{"formula": "Sr2CdSb2", "sg": "#36", "xc": "HSE06", "V/N [Å³ per atom]": 34.1}
{"formula": "Rh3P3I4Cl2", "sg": "Cm", "xc": "rVV10", "V/N [Å³ per atom]": 24.9}
{"formula": "TaNbCN", "sg": "Imm2", "xc": "r2SCAN", "electron-phonon interaction constant lambda": 0.867, "electron MFP at 300 K [nm]": 2.464}
{"formula": "L12 Pt3In", "sg": "Pm-3m", "case": "+1.6% biaxial strain in the (111) plane", "xc": "r2SCAN", "near-Fermi-level density of states (DOS, window half-width ≈ 0.2 eV) [states/eV per atom]": 0.722, "mean magnitude of the group velocity on the Fermi surface [10⁵ m/s]": 4.143, "strain energy Es [meV per atom]": 7.825, "average of the two in-plane principal stresses (tension taken as positive) [GPa]": 4.706}
{"formula": "GaAsS4", "sg": "#82", "case": "1.5 GPa", "xc": "PBEsol", "V/N [Å³ per atom]": 21.7}
{"formula": "ZrNi2Si2", "sg": "#139", "case": "5 GPa", "xc": "PBEsol", "near-Fermi-level density of states (DOS, window half-width ≈ 0.2 eV) [states/eV per atom]": 0.582, "shear modulus (VRH average) [GPa]": 94.86, "Young's modulus (Voigt–Reuss–Hill average) [GPa]": 246.8, "single-crystal elastic constant C11 [GPa]": 301.8, "single-crystal elastic constant C12 [GPa]": 133.1, "single-crystal elastic constant C13 [GPa]": 169.3}
{"formula": "Nb2Ta", "sg": "#12", "xc": "HSE06", "minimum optical phonon frequency ω_min at the Γ point (imaginary modes negative) [cm⁻¹]": 136.8}
{"formula": "CsRb2Au3Sb2", "sg": "#166", "xc": "LDA", "formation enthalpy [eV per atom]": -0.42}
{"formula": "Pb2SnSSe2", "sg": "P-3m1", "case": "+2% biaxial strain in the (10-10) plane", "xc": "BEEF-vdW", "remark": "without LO-TO splitting", "highest phonon wavenumber at q = 0 (without LO–TO splitting) [cm⁻¹]": 189}
{"formula": "NiPt", "sg": "#166", "case": "under biaxial strain of +2.25% in the (10-10) plane", "xc": "HSE06", "theoretical band gap [eV]": 0.00, "experiment": "unstrained Pt0.5Ni0.5 (alloy, disordered fcc, Fm-3m): band gap 0 eV (a metal, no gap)"}
{"formula": "MoMnAl", "sg": "I4mm", "xc": "r2SCAN", "V/N [Å³ per atom]": 13.3}
{"formula": "Cd4Mg2Se5Te", "sg": "#8", "xc": "BLYP+D3(BJ)", "formation enthalpy [eV per atom]": -0.77}
{"formula": "HfPdAgSi2", "sg": "I-4m2", "case": "on the lattice of HfPdCuSi2", "xc": "r²SCAN-L", "near-Fermi-level density of states (DOS, window half-width ≈ 0.2 eV) [states/eV per atom]": 0.280}
{"formula": "Ba2BiNbO6", "sg": "#148", "case": "under biaxial strain of +2% in the (0001) plane", "xc": "PET-OMat-S (machine-learned potential)", "strain energy Es [meV per atom]": 8.534, "average of the two in-plane principal stresses (tension taken as positive) [GPa]": 4.149}
{"formula": "AlSiP", "sg": "#156", "case": "[0001] axis strained uniaxially by -1.5%", "xc": "PET-OMAD-S (machine-learned potential)", "V/N [Å³ per atom]": 20.2}
{"formula": "WTaAl10", "sg": "#149", "xc": "PET-OMat-S (machine-learned potential)", "remark": "without LO-TO splitting", "highest phonon wavenumber at q = 0 (without LO–TO splitting) [cm⁻¹]": 374}
{"formula": "AlAgCu2", "sg": "#99", "xc": "HSE06", "theoretical band gap [eV]": 0.00}
{"formula": "half-Heusler HfPdSn", "sg": "F-43m", "case": "+2.4% biaxial strain in the (111) plane", "xc": "r2SCAN", "V/N [Å³ per atom]": 21.7, "experiment": "unstrained HfPdSn (F-43m): volume 20.83 Å³/atom (diffraction)"}
{"formula": "Zr3MoIn2C2", "sg": "P3m1", "xc": "r²SCAN+SOC", "formation enthalpy [eV per atom]": -0.66}
{"formula": "NbGe", "sg": "#194", "xc": "PBEsol", "formation enthalpy [eV per atom]": -0.12}
{"formula": "NaCeS2", "sg": "#166", "xc": "HSE03", "max. atomic spin moment ms [μB]": 0.981}
{"formula": "ScTaN2O", "sg": "#42", "xc": "TASK", "average electron effective mass [m₀]": 0.79}
{"formula": "CuZnBi", "sg": "#216", "xc": "PBEsol", "calculated density [g/cm3]": 9.478, "avg. NN distance rNN [Å]": 2.679, "lattice parameter a [Å]": 6.187, "average nearest-neighbor distance at the 4-coordinate Zn site [Å]": 2.679}
{"formula": "CaWS4", "sg": "#88", "xc": "optB88-vdW", "V/N [Å³ per atom]": 24.3}